CoGe$_{2}$Pt (No. 4) / LDA / formation energy: -0.17 eV per atom
GeSi$_{3}$ (No. 166) / PET-OMAD-S (machine-learned potential) / lowest optical phonon at the zone centre (negative if imaginary): -75.33 cm⁻¹
ReMoO6 (P4/mmm) / PET-OMat-S (machine-learned potential) / elastic constant C44: 90.68 GPa
SeSr$_{3}$Te$_{2}$ (No. 187) / PBEsol (remark: without LO-TO splitting) / highest zone-center phonon: 172 cm⁻¹
C49 Si$_{2}$Ti / PBE / lattice constant a: 3.551 Å / lattice constant b: 13.58 Å / lattice constant c: 3.582 Å / density: 4.001 g/cm³ / mean distance to the nearest neighbour: 2.507 Å / shortest distance from Ti to its first shell of neighbours: 2.591 Å; vs experiment: density 3.85 g/cm³ (C49, X-ray); Si2Ti (Cmcm): a = 3.55, b = 13.49, c = 3.55 Å (film, X-ray diffraction, on the paper's own axes)
S$_{3}$Si$_{2}$Te$_{3}$Zn$_{2}$ (No. 12) / LDA / volume: 21.0 Å³ per atom
A15 GeV$_{3}$ (No. 223), -1.5% biaxial strain parallel to (001) / PET-OMAD-S (machine-learned potential) / energy relative to the unstrained cell: 5.904 meV/atom / mean in-plane stress, positive in tension: -4.885 GPa
AgCoCuTi (No. 99) / PBE / density of states within about 0.2 eV of the Fermi level: 0.894 states/eV per atom
F$_{2}$Sn (No. 92), +2% biaxial strain parallel to (110) / PBE / calculated band gap: 3.28 eV
AlIn$_{3}$P$_{3}$Sb (No. 25) / PBEsol / volume: 26.2 Å³ per atom
B$_{2}$FeNi (No. 119), -3% biaxial strain parallel to (110) / PBEsol / density of states within about 0.2 eV of the Fermi level: 0.588 states/eV per atom / spin polarisation near the Fermi level: -60.70 % / largest spin moment on one atom: 0.850 μB / energy relative to the unstrained cell: 28.38 meV/atom / mean in-plane stress, positive in tension: -20.38 GPa
stannite Cu$_{2}$HgSiTe$_{4}$ (No. 121), [110] axis strained uniaxially by +1.5% / MACE-MPA-0 (machine-learned potential) / energy relative to the unstrained cell: 1.014 meV/atom / uniaxial stress, positive in tension: 0.755 GPa
BiCsO$_{2}$ (No. 15) / PBE (remark: without LO-TO splitting) / highest zone-center phonon: 536 cm⁻¹
La2HgGeO6 (P4/mmm) / PBEsol / density: 7.905 g/cm³ / mean distance to the nearest neighbour: 2.127 Å / lattice constant a: 4.082 Å / lattice constant c: 8.158 Å / mean distance from the Hg site to its 6 nearest neighbours: 2.128 Å
CHf$_{4}$S$_{5}$Zr$_{2}$ (No. 8) / PBE / density of states within about 0.4 eV of the Fermi level: 0.407 states/eV per atom
Bi (P4/nmm), at 3 GPa / LDA / density of states within about 0.2 eV of the Fermi level: 0.525 states/eV per atom / mean Fermi velocity: 14.29 10⁵ m/s
N$_{2}$S$_{2}$SiV$_{2}$ (No. 187), ε$_{biax}$ = -2.4% in the (0001) plane, all other strains zero / PBE / mean distance to the nearest neighbour: 2.049 Å / shortest distance from N to its first shell of neighbours: 1.702 Å / longest distance from N to its first shell of neighbours: 2.134 Å
MoReS$_{2}$Te$_{2}$ (No. 6) / PBE+D3(BJ) / calculated band gap: 0.00 eV
InAl2N3 (Cmc21), +2% biaxial strain in the (001) plane, other dimensions held / PBE0@PBE / calculated band gap: 3.80 eV
INa (No. 225), +1% biaxial strain parallel to (111) / PBEsol / volume: 33.2 Å³ per atom; vs experiment: unstrained INa (Fm-3m): volume 33.90 Å³/atom (diffraction)
InS, nanosheet, -1% equibiaxial in-plane strain / r2SCAN / electron affinity: 3.59 eV
CdI2-type PtSe$_{2}$, +2.4% biaxial strain parallel to (0001) / r2SCAN / density of states within about 0.2 eV of the Fermi level: 0.207 states/eV per atom
CaHfV2O8 (I-4m2) / PBE+U / largest spin moment on one atom: 0.000 μB
tetragonal CuO$_{2}$Sr / LDA / volume: 12.5 Å³ per atom
AsFe$_{4}$Sb (No. 99) / r2SCAN+rVV10 / magnetic moment: 1.69 μB per atom
CoPdNi2 (Pmm2) / PBEsol / lattice constant a: 2.561 Å / lattice constant b: 4.093 Å / lattice constant c: 4.429 Å / density: 10.11 g/cm³ / mean distance to the nearest neighbour: 2.485 Å / shortest distance from Ni to its first shell of neighbours: 2.464 Å
FeGe$_{3}$Lu$_{2}$ (No. 194) / PBE / formation energy: -0.53 eV per atom
As$_{6}$Ga$_{7}$Sb (No. 119), +0.8% biaxial strain parallel to (001) / PBEsol / volume: 23.7 Å³ per atom
I$_{6}$TiV (No. 162), uniaxial strain ∥ [0001]: +1%, transverse dimensions constant / r2SCAN+rVV10 / largest spin moment on one atom: 2.353 μB
2H-Se$_{2}$W / PBE+D3(BJ) (remark: without LO-TO splitting) / highest zone-center phonon: 306 cm⁻¹; vs experiment: highest zone-centre phonon 310 cm⁻¹ (resonant Raman scattering)
InP (No. 187) / PBE (remark: doubtful: it includes the strain energy of another functional's geometry) / energy relative to the zinc blende structure: 403.9 meV/atom
39R-CSi (No. 160), +4.5% biaxial strain parallel to (0001) / PBEsol / volume: 11.2 Å³ per atom; vs experiment: unstrained CSi (P3m1): volume 10.33 Å³/atom (diffraction)